PBEsol run on TaTeSe, sheet, at the lattice parameters of MoTeSe (remark: without LO-TO splitting) finished: highest zone-center phonon frequency = 258 cm⁻¹
PET-OMat-S (machine-learned potential) run on Ba2FeTaO6 (P4/mmm, no. 123) (remark: not the ground state; without LO-TO splitting) finished: highest zone-center phonon frequency = 690 cm⁻¹
PBEsol run on rhombohedral GeTe, ε_biax = -0.8% in the (11-20) plane (remark: without LO-TO splitting) finished: highest zone-center phonon frequency = 121 cm⁻¹ [lab value: unstrained GeTe (rhombohedral, R3m): highest zone-centre phonon = 122 cm⁻¹ (A1 mode, Raman)]
MACE-MPA-0 (machine-learned potential) run on Zr3Ta3Al2C4 (P3m1, no. 156) (remark: without LO-TO splitting) finished: highest zone-center phonon frequency = 631 cm⁻¹
MACE-MPA-0 (machine-learned potential) run on CoAuSn8 (C222, no. 21) (remark: without LO-TO splitting) finished: highest zone-center phonon frequency = 178 cm⁻¹
PBEsol run on TaGe (F-43m, no. 216) (remark: without LO-TO splitting) finished: highest zone-center phonon frequency = 243 cm⁻¹
PET-OMat-S (machine-learned potential) run on MgGeN2 (P3m1, no. 156), at 2 GPa (remark: without LO-TO splitting) finished: highest zone-center phonon frequency = 796 cm⁻¹
LDA run on CdHgSSe (P3m1, no. 156), ε_biax = +2% in the (0001) plane (remark: without LO-TO splitting) finished: highest zone-center phonon frequency = 251 cm⁻¹
rigid-ion Morse (force field) run on rutile SnO2, ε_biax = +1.2% in the (001) plane (remark: without LO-TO splitting) finished: highest zone-center phonon frequency = 830 cm⁻¹ [lab value: unstrained SnO2 (P42/mnm): highest zone-centre phonon = 781 cm⁻¹ (Raman)]
PET-MAD-S 1.6 (machine-learned potential) run on rhombohedral BiAlO3 (R3c, no. 161), at 2.5 GPa (remark: without LO-TO splitting) finished: highest zone-center phonon frequency = 765 cm⁻¹
PBEsol run on wurtzite BeO (P63mc, no. 186), uniaxial strain ε = -1.6% along [0001] (remark: without LO-TO splitting) finished: highest zone-center phonon frequency = 877 cm⁻¹ [lab value: unstrained BeO (bromellite, P63mc): highest zone-centre phonon = 1097 cm⁻¹ (Raman)]
PET-OMat-S (machine-learned potential) run on CuPt-ordered InGaP2 (R3m), +1.5% uniaxial strain along [0001] (remark: without LO-TO splitting) finished: highest zone-center phonon frequency = 329 cm⁻¹ [lab value: unstrained InGaP2 (alloy, F-43m): highest zone-centre phonon = 372 cm⁻¹ (infrared transmission)]
r2SCAN run on marcasite-type RuAs2 (Pnnm, no. 58), uniaxial strain ε = +0.75% along [010] (remark: without LO-TO splitting) finished: highest zone-center phonon frequency = 299 cm⁻¹
SevenNet-l3i5 (machine-learned potential) run on SnS2O6 (Pa-3, no. 205) (remark: without LO-TO splitting) finished: highest zone-center phonon frequency = 971 cm⁻¹
PET-OMat-S (machine-learned potential) run on AlN, sheet, +1.6% equibiaxial in-plane strain (remark: without LO-TO splitting) finished: highest zone-center phonon frequency = 799 cm⁻¹
r2SCAN run on ordered MoTe1.5S0.5, sheet, +1.2% equibiaxial in-plane strain (remark: without LO-TO splitting) finished: highest zone-center phonon frequency = 370 cm⁻¹
PBEsol run on WMoS4, sheet, +3% uniaxial strain in its plane, at right angles to a shortest lattice vector (remark: without LO-TO splitting) finished: highest zone-center phonon frequency = 454 cm⁻¹
rigid-ion Morse (force field) run on BaSrTi2O6 (Amm2, no. 38), ε_biax = -2.4% in the (001) plane (remark: doubtful; without LO-TO splitting) finished: highest zone-center phonon frequency = 742 cm⁻¹
PET-OMAD-S (machine-learned potential) run on ScAgSTe (Pmm2) (remark: without LO-TO splitting) finished: highest zone-center phonon frequency = 310 cm⁻¹
PBE+D3(BJ) run on 2H-WSe2 (P63/mmc, no. 194), ε_biax = +3.6% in the (0001) plane (remark: without LO-TO splitting) finished: highest zone-center phonon frequency = 295 cm⁻¹ [lab value: unstrained WSe2 (P63/mmc): highest zone-centre phonon = 310 cm⁻¹ (resonant Raman scattering)]
PET-OMAD-S (machine-learned potential) run on cubic K3Sb (Fm-3m, no. 225), at 4 GPa (remark: without LO-TO splitting) finished: highest zone-center phonon frequency = 147 cm⁻¹
PBE+D3(BJ) run on ordered Hf0.5Ti0.5S2 (P-3m1, no. 164), +2.4% strain along the [0001] axis, no transverse cell relaxation (remark: without LO-TO splitting) finished: highest zone-center phonon frequency = 357 cm⁻¹
MACE-MPA-0 (machine-learned potential) run on NbTi3Si2Ge2 (Pmmm, no. 47) (remark: without LO-TO splitting) finished: highest zone-center phonon frequency = 332 cm⁻¹
PBE run on ZrN (Fm-3m), on the lattice of NbN (remark: without LO-TO splitting) finished: highest zone-center phonon frequency = 592 cm⁻¹